DFT results

| Compound | Space group | Case | measured | Method | Mean atomic volume [A^3/atom] |
|---|---|---|---|---|---|
| V2Ti4C3N3 | P3m1 | - | - | PET-OMat-S (machine-learned potential) | 9.7 |
| Nb2AlC MAX phase | P63/mmc | - | - | DFT-PBEsol | 14.3 |
| TiCo2NiSi5 | P3m1 | - | - | MACE-MPA-0 (machine-learned potential) | 13.6 |
| Ni3HgAlGa | Pmmm | -0.5% biaxial strain in the (001) plane | - | MACE-MPA-0 (machine-learned potential) | 13.4 |
| C8H6O4 | P-1 | - | volume 9.85 Å³/atom (298 K, diffraction) | PET-OMAD-S+D3(BJ) (machine-learned potential) | 9.2 |
| fcc Ar | - | at 6 GPa | - | PET-OMat-S+D3(BJ) (machine-learned potential) | 28.4 |
| ordered Ga0.5In0.5P0.75As0.25 | Cc | - | - | DFT-PBEsol | 23.3 |
| Zr3Ni4Zn2 | C2/m | - | - | DFT-PBEsol | 14.9 |